{"formula": "Be3I4Br2", "sg": "Pna21", "xc": "HSE06+D3", "calculated band gap [eV]": 5.19}
{"formula": "copper gold scandium sulfide (CuAuSc2S4)", "sg": "Pmc21", "xc": "r²SCANh", "calculated band gap [eV]": 2.18}
{"formula": "wurtzite GeSi", "expt.": "Si0.5Ge0.5 (alloy, amorphous): optical gap = 1.45 eV (film, hydrogenated a-Si,Ge:H, about 50 at.% Ge, glow discharge, Tauc plot)", "xc": "DFT-HSE06", "calculated band gap [eV]": 0.97}
{"formula": "PmPd2In intermetallic", "sg": "Fm-3m", "xc": "DFT-r2SCAN", "remark": "4f levels left out", "calculated band gap [eV]": 0.00}
{"formula": "hafnium vanadium nitride (HfVN3)", "sg": "P63/mmc", "xc": "DFT-HSE06", "calculated band gap [eV]": 0.00}
{"formula": "potassium magnesium scandium sulfide (KMg2ScS4)", "sg": "P-3m1", "xc": "DFT-r2SCAN", "calculated band gap [eV]": 2.45}
{"formula": "CsRbAu2 intermetallic", "sg": "Fm-3m", "xc": "DFT-r2SCAN", "calculated band gap [eV]": 0.96}
{"formula": "NaSbTe2", "sg": "Fd-3m", "expt.": "NaSbTe2 (alloy, Fm-3m): band gap = 0.47 eV", "xc": "DFT-HSE06", "calculated band gap [eV]": 1.35}
{"formula": "copper sulfide (Cu2S)", "sg": "Cmcm", "expt.": "Cu2S (chalcocite, orthorhombic): band gap = 1.2 eV (direct)", "xc": "DFT-HSE06", "calculated band gap [eV]": 0.91}
{"formula": "aluminum rhenium oxide (AlReO4)", "sg": "C2/m", "xc": "DFT-HSE06", "calculated band gap [eV]": 0.39}
{"formula": "strontium germanide (SrGe8)", "sg": "P-3m1", "xc": "DFT-HSE06", "calculated band gap [eV]": 0.00}
{"formula": "K2WMo2ReO12", "sg": "R-3m", "xc": "DFT-r2SCAN", "calculated band gap [eV]": 0.00}
{"formula": "sellaite (MgF2)", "expt.": "band gap = 12.0 eV", "xc": "r²SCAN+rVV10", "calculated band gap [eV]": 8.05}
{"formula": "lanthanum gadolinium oxide (LaGdO3)", "sg": "Pna21", "xc": "DFT-HSE06", "calculated band gap [eV]": 5.91}
{"formula": "RbSbTeSe", "sg": "P1", "xc": "DFT-HSE06", "calculated band gap [eV]": 1.37}
{"formula": "vanadium technetium telluride (VTcTe)", "sg": "F-43m", "xc": "DD-RSH-CAM with spin-orbit coupling", "calculated band gap [eV]": 0.53}
{"formula": "Be5Se4S", "sg": "P-4m2", "xc": "DFT-HSE06", "calculated band gap [eV]": 3.17}
{"formula": "Zn2AsI", "sg": "Pmmn", "xc": "DFT-HSE06", "calculated band gap [eV]": 1.58}
{"formula": "Sr4Re6O19", "sg": "P-3m1", "xc": "DFT-HSE06", "calculated band gap [eV]": 0.00}
{"formula": "sodium cobalt gallium oxide (Na4CoGa3O8)", "sg": "R-3m", "xc": "DFT-HSE06", "calculated band gap [eV]": 4.24}
{"formula": "VO2F", "sg": "Cc", "xc": "DFT-HSE06", "calculated band gap [eV]": 2.92}
{"formula": "LiBa2AgB2S6", "sg": "P21/c", "xc": "DFT-HSE06", "calculated band gap [eV]": 3.45}
{"formula": "K2Ge2Se3", "sg": "C2/m", "xc": "DFT-HSE06", "calculated band gap [eV]": 0.86}
{"formula": "tungsten iron boride (WFe2B2)", "sg": "P4/mbm", "xc": "DFT-r2SCAN", "calculated band gap [eV]": 0.00}
{"formula": "γ-LiBO2", "expt.": "LiBO2 (P21/c): optical gap = 7.56 eV (vacuum-UV transmission cutoff)", "xc": "GW (G0W0@r²SCAN)", "calculated band gap [eV]": 10.83}
{"formula": "InAlSb2", "sg": "P-4m2", "xc": "G0W0 with spin-orbit coupling", "calculated band gap [eV]": 1.17}
{"formula": "scandium zirconium nitride (Sc5ZrN4)", "sg": "C2/m", "xc": "DFT-r2SCAN", "calculated band gap [eV]": 0.00}
{"formula": "radium telluride (RaTe)", "sg": "Fm-3m", "xc": "DFT-HSE06", "calculated band gap [eV]": 2.55}
{"formula": "BaMn2OTe2", "sg": "Pmmn", "xc": "DFT-HSE06", "calculated band gap [eV]": 2.91}
{"formula": "Co2Si-type Sr2Ge", "xc": "DFT-HSE06", "calculated band gap [eV]": 0.81}
{"formula": "thallium mercury chloride (TlHg2Cl5)", "sg": "P21/m", "xc": "DFT-HSE06", "calculated band gap [eV]": 3.79}
{"formula": "CdSb2Se2S2", "sg": "C2/m", "xc": "r²SCAN+D4", "calculated band gap [eV]": 1.46}